{"compound": "LaYP2", "space_group": "R-3m", "method": "LDA", "remark": "doubtful: it includes the strain energy of another functional's geometry", "heat of formation [eV atom⁻¹]": -1.60}
{"compound": "Ga5N4Sb", "space_group": "R3m", "system": "+1% biaxial strain in the (0001) plane", "method": "vdW-DF-cx", "density of states N(E) averaged over approximately E_F ± 0.2 eV [states/eV per atom]": 0.134}
{"compound": "Cr2Br7Cl", "space_group": "Cm", "method": "rVV10", "frequency of the lowest Γ-point optical mode (negative values denote imaginary frequencies) [cm⁻¹]": 28.09}
{"compound": "Ti4CoCu8Al3", "space_group": "#123", "system": "-1.6% isotropic strain within the (001) plane", "method": "PBEsol+DMFT", "maximum long-time d-shell magnetic moment in the paramagnetic phase [μB]": 0.956, "maximum instantaneous local moment of a d shell [μB]": 1.695, "m*/m_band": 1.638}
{"compound": "epsilon-Cu3Sn", "space_group": "#59", "method": "r2SCAN", "crystal density [g/cm3]": 9.153, "average nearest-neighbor distance ⟨d_NN⟩ [Å]": 2.609, "a-axis length [Å]": 4.280, "cell length b [Å]": 5.477, "unit-cell edge length c [Å]": 4.788, "⟨d⟩ from the Sn site to its 12 NNs [Å]": 2.733, "experimental value": "density = 8.9 g/cm³ (orthorhombic Cu3Ti type), a = 4.32, b = 5.49, c = 4.74 Å (diffraction, on the paper's own axes)"}
{"compound": "ordered GaP0.5As0.5", "space_group": "#8", "system": "+2% isotropic strain within the (010) plane", "method": "LDA", "energy relative to the unstrained structure [meV per atom]": 9.118, "average in-plane normal stress (+ tensile, − compressive) [GPa]": 3.381}
{"compound": "Ba6CaAu", "space_group": "#139", "method": "HSE06", "computed E_g [eV]": 0.00}
{"compound": "NbMoSeTe3", "space_group": "P-6m2", "method": "r2SCAN+rVV10", "heat of formation [eV atom⁻¹]": -0.52}